Computed values

formula  symmetry  case  functional  remark  result  experiment
orthorhombic Cs2Pt3Se4  Fmmm  at 300 K  r²SCAN+rVV10  -  lattice thermal conductivity 2.0 W/(m K); isotopically pure lattice thermal conductivity 2.0 W/(m K); lattice thermal conductivity in 100 nm grains 1.6 W/(m K); lattice thermal diffusivity 1.4 mm²/s; isochoric heat capacity 1.40 MJ/(m³ K); heat capacity weighted anharmonic linewidth percent of frequency 1.1  -
L12 TiPt3  Pm-3m  at 300 K  r²SCAN  metallic, and in good metals electrons carry most of the heat; the lattice part leaves out scattering by electrons, so may be too high  electronic thermal conductivity by Wiedemann Franz at 300 K 51 W/(m K); lattice thermal conductivity 6.1 W/(m K); isotopically pure lattice thermal conductivity 6.1 W/(m K); lattice thermal conductivity in 100 nm grains 4.8 W/(m K); lattice thermal diffusivity 2.3 mm²/s; isochoric heat capacity 2.64 MJ/(m³ K); heat capacity weighted anharmonic linewidth percent of frequency 1.4  -
trigonal YAgS2  P3m1  holes  r²SCAN + SOC  -  Seebeck coefficient at 600 K (doping 1e+18 per cm³) 723 μV/K; Seebeck coefficient at 600 K (doping 1e+19 per cm³) 525 μV/K; Seebeck coefficient at 600 K (doping 1e+20 per cm³) 328 μV/K; Seebeck coefficient at 600 K (doping 1e+21 per cm³) 142 μV/K  -
Bi3(Se2O5)(SeO3)3F  P21  -  r²SCAN  -  strongest Raman line 837 cm-1; strongest Raman line percent of area 5; strongest Raman line efficiency 82 ×10⁻⁹ per cm per sr; total Raman efficiency 1600 ×10⁻⁹ per cm per sr; mean electronic permittivity 3.89  -
monoclinic AgBi2S3Cl  P2_1/m  negative charge carriers (e⁻)  HSE06 + SOC  -  highest power factor over relaxation time (300 K) 4.9 ×10¹⁰ W/(m K² s); highest power factor over relaxation time (600 K) 13 ×10¹⁰ W/(m K² s); highest power factor over relaxation time (900 K) 20 ×10¹⁰ W/(m K² s)  -
monoclinic MnH2P2O7  C2/c  at 300 K  r²SCAN+U  -  frequency below which heat is carried in 100 nm grains (50%) 69 cm-1; frequency below which heat is carried in 100 nm grains (90%) 201 cm-1  -
orthorhombic CoNi  Pmma  -  GGA-PBEsol  -  resistivity at 300 K 2.2 μΩ cm  CoNi (alloy, Fm-3m): resistivity = 9 μΩ cm (300 K, four-point probe)
trigonal BiScTeO6  P-31c  at 600 K  r²SCAN  -  frequency below which heat is carried (50%) 59 cm-1; frequency below which heat is carried (90%) 419 cm-1  -
trigonal BaTiTeO6  P-31c  -  r²SCAN  without LO-TO splitting  top optical phonon 704 cm⁻¹  -
half-Heusler DyNiSb  -  -  r²SCAN  -  vibrational free energy (50 K) 25 meV/atom; vibrational free energy (100 K) 21 meV/atom; vibrational free energy (200 K) 0.0 meV/atom; vibrational free energy (298 K) -33 meV/atom; vibrational free energy (600 K) -178 meV/atom; vibrational free energy (1000 K) -429 meV/atom  -
orthorhombic VOBr  Pmmn  at 300 K  r²SCAN+U+rVV10  -  median free path (heat carriers) 21 nm; median speed (heat carriers) 2.8 km/s; median lifetime (heat carriers) 7.9 ps  -
L12 VCo3  -  Co 2p XPS peak, reference: CoTe2, in space group 164  r²SCAN  -  binding energy from the Fermi level 778.24 eV; binding energy shift 0.18 eV; initial state part of the shift 0.69 eV; screening part of the shift -0.51 eV  -